Simulation summary

r²SCAN+rVV10 run on PbMgF6 (R-3) finished: volume = 13.1 Å³ per atom [observed: volume = 13.88 Å³/atom (diffraction)]
r2SCAN meta-GGA run on Sr7Pb3N2 (Cmmm), (041) surface finished: work function = 2.41 eV
r2SCAN meta-GGA run on CsCl-type VFe, (210) slab finished: work function = 4.03 eV
r²SCAN, against HSE06's band edges run on AgCu2AsS4 (I-42m, #121), Li interstitial (Li(i)) finished: defect's donor level, below the conduction-band bottom = 0.23 eV, defect's deepest level, from the nearer band edge = 0.23 eV
r2SCAN meta-GGA run on RbNdW2O8 (C2/c, #15) finished: density = 7.16 g/cm³, energy above competing phases = -34 meV/atom
r²SCAN+rVV10 run on AgMgGaSe3 (Cm, #8) finished: net moment = 0.00 μB per atom
r²SCAN+rVV10 run on Dy3Co6Sn5 (Immm, #71) finished: density = 9.33 g/cm³, energy above competing phases = 53 meV/atom, states at Fermi level = 0.61 per eV per atom
r2SCAN meta-GGA run on K2Ca2Si2O7 (P-31m) finished: bulk modulus = 102 GPa
r2SCAN meta-GGA run on VMoO3 (R3c, #161) finished: net moment = 0.00 μB per atom
HSE06 hybrid DFT run on Ag4BeGe2S7 (Cc, #9) finished: volume = 21.1 Å³ per atom
DFT (PBEsol) run on Sc2OsRh (Fm-3m, #225), (331) slab finished: work function = 3.96 eV
r2SCAN meta-GGA run on zinc borate phosphate (Pna21, #33) finished: net moment = 0.00 μB per atom
r2SCAN meta-GGA run on CaMg2Bi2 (P-3m1, #164), elements: metals finished: energy of the cheapest swap of two unlike atoms = 1.37 eV
r2SCAN meta-GGA run on Sc3Rh2Hg3 (P-62m, #189), (11-21) slab finished: surface energy = 1.14 J/m²
HSE06 hybrid DFT run on CdI2-type zirconium(IV) telluride finished: calculated band gap = 0.00 eV
HSEsol run on Zn8GaSi7Sb16 (I-4) finished: calculated band gap = 0.00 eV